Task: estimate the HSE03 result for a two-dimensional structure of tetradymite-type Sb2SeTe2 (space group R-3m, #166) (1 layer).
Answer: calculated energy gap 0.89 eV
When bulk Sb2SeTe2 (R-3m) is measured, the band gap is 0.34 eV (296 K, optical transmission).

Task: estimate the HSE06@PBE result for rhombohedral ordered Mg0.5Zn0.5O (11-20) (space group R-3m, #166) (9.0 Å film).
Answer: calculated energy gap 2.86 eV
In the lab, Mg0.5Zn0.5O (alloy, P63mc) shows a band gap of 4.5 eV (film).

Q: What does HSE06@PBE give for orthorhombic PbHfO3 (space group Amm2, #38)?
A: The calculated energy gap is 3.67 eV.
In experiments on PbHfO3 (perovskite, Pbam), the band gap is 3.4 eV (optical measurement).

Q: What does HSE03 give for a two-dimensional structure of rhombohedral Sb2SSeTe (space group R3m, #160) (3 layers)?
A: The calculated energy gap is 0.55 eV.

Task: estimate the HSE06 hybrid DFT result for orthorhombic AlNbO4 (space group Cmmm, #65).
Answer: calculated energy gap 2.87 eV

Q: What does HSE06@PBE give for greenockite (CdS)?
A: The calculated energy gap is 1.98 eV.
Measurements on it find a band gap of 2.5 eV (wurtzite, bulk).

Q: What does DFT (PBEsol) give for monoclinic ZrVNi4 (100) (space group C2/m, #12) (15.5 Å film)?
A: The calculated energy gap is 0.00 eV.

Q: What does PW91 give for trigonal Cs3CdPb2F9 (space group P-3m1, #164)?
A: The calculated energy gap is 3.81 eV.

Task: estimate the DFT (PBEsol) result for tetragonal AlB2N3 (100) (space group I-4m2, #119) (5.4 Å film).
Answer: calculated energy gap 1.94 eV

Q: What does DFT (PBE) give for tetragonal ZrO2 (100) (9.0 Å film)?
A: The calculated energy gap is 3.01 eV.
Experiment gives bulk ZrO2 (tetragonal, P42/nmc) a band gap of 5.8 eV.

Q: What does DFT (PBEsol) give for triclinic Pd3PtSe4S4 (space group P-1, #2) (remark: doubtful: the gap is so narrow that the bands may be crossed or inverted)?
A: The calculated energy gap is 0.11 eV.

Task: estimate the DFT (PBEsol) result for orthorhombic Al3As2Sb (010) (space group Imm2, #44) (12.4 Å film).
Answer: calculated energy gap 0.49 eV

Q: What does r2SCAN meta-GGA give for rock-salt EuO (001) (9.9 Å film)?
A: The calculated energy gap is 0.00 eV.
Experimentally, bulk EuO (rock salt, Fm-3m) has an optical gap of 1.12 eV (4f-5d absorption edge).

Task: estimate the DFT-LDA result for monoclinic NiAl2 (100) (space group C2/m, #12) (18.9 Å film).
Answer: calculated energy gap 0.00 eV

Task: estimate the DFT (PBEsol) result for monoclinic NbWGe2Si2 (100) (space group C2/m, #12) (16.3 Å film).
Answer: calculated energy gap 0.00 eV

Task: estimate the DFT (PBEsol) result for cubic Pa4S7O (space group P-43m, #215).
Answer: calculated energy gap 0.00 eV